Computed values

According to GGA-PBEsol, BaCaTi2O6 [Pm] has an energy of formation of -3.2 eV per atom.
According to PBE+U, Mg2Cr3CoO8 [C2/m] has an energy of formation of -2.4 eV per atom.
According to revPBE, Chevrel-phase Mo6LiSe8 [R-3] (remark: doubtful: it includes the strain energy of another functional's geometry) has an energy of formation of -0.5 eV per atom.
According to GGA-PBEsol, CaIrO3-type MgGeO3 has an energy of formation of -2.1 eV per atom. Experimentally, MgGeO3 (phase not stated) has a formation enthalpy of -1208.3 kJ/mol (298 K).
According to SevenNet-l3i5 (machine-learned potential), WSi2C3 [Imm2] has an energy of formation of 0.2 eV per atom.
At the r²SCAN level, BiNbLi2O6 [R-3] (remark: doubtful: it includes the strain energy of another functional's geometry) shows an energy of formation of -2.0 eV per atom.
According to PBE+U, AgMn8O13 [R-3] has an energy of formation of -1.8 eV per atom.
At the r²SCAN level, Tl9ScLa2 [P-3m1] (remark: doubtful: it includes the strain energy of another functional's geometry) shows an energy of formation of -0.3 eV per atom.
At the GGA-PBE level, PdPbO2 [Imma] shows an energy of formation of -0.8 eV per atom.
According to SevenNet-l3i5 (machine-learned potential), NiCu2Sb [Fm-3m] has an energy of formation of 0.1 eV per atom.
According to PBE+D3(BJ), Sn2TaSe6 [P-3m1] has an energy of formation of -0.5 eV per atom.
According to MACE-MPA-0 (machine-learned potential), HgCaSb [P-62m] has an energy of formation of -0.6 eV per atom.
According to SCAN, GeBi2Te4 [I-4m2] (remark: doubtful: it includes the strain energy of another functional's geometry) has an energy of formation of 0.0 eV per atom. Experiment gives GeBi2Te4 (R-3m) a formation enthalpy of -149.8 kJ/mol (powder, 298 K, EMF of concentration cells).
At the LDA level, Al4YN5 [I4/m] (remark: doubtful: it includes the strain energy of another functional's geometry) shows an energy of formation of -1.5 eV per atom.
According to LDA, SnNbSr2O6 [P4/mmm] has an energy of formation of -3.0 eV per atom.
According to PET-OMat-S (machine-learned potential), In4TeSeS2 [Pm] (remark: doubtful: it relaxed to a cell whose proportions differ from the given one's by over 8%) has an energy of formation of -0.4 eV per atom.
At the PBE+U level, OsMnAgO4 [P4122] shows an energy of formation of -1.2 eV per atom.
According to WC, anatase-type ZrO2 [I41/amd] has an energy of formation of -3.6 eV per atom. When ZrO2 (baddeleyite, P21/c) is measured, the formation enthalpy is -258.2 kcal/mol.
According to r²SCAN, WCo2 [Fd-3m] (remark: doubtful) has an energy of formation of 0.1 eV per atom.
At the SevenNet-l3i5 (machine-learned potential) level, Hg2STe [P4/mmm] shows an energy of formation of 0.1 eV per atom.
At the MS2 level, PbIr3 [Pm-3m] (remark: doubtful: it includes the strain energy of another functional's geometry) shows an energy of formation of 0.5 eV per atom.
At the optB88-vdW level, BiZrBaNaO6 [F-43m] shows an energy of formation of -2.4 eV per atom.
At the GGA-PBEsol level, Pd3Au3Sn2 [Pmm2] shows an energy of formation of -0.3 eV per atom.
At the GGA-PBEsol level, InSc3N4 [C2/m] (C2/m order with 42% unlike pairs) shows an energy of formation of -1.7 eV per atom.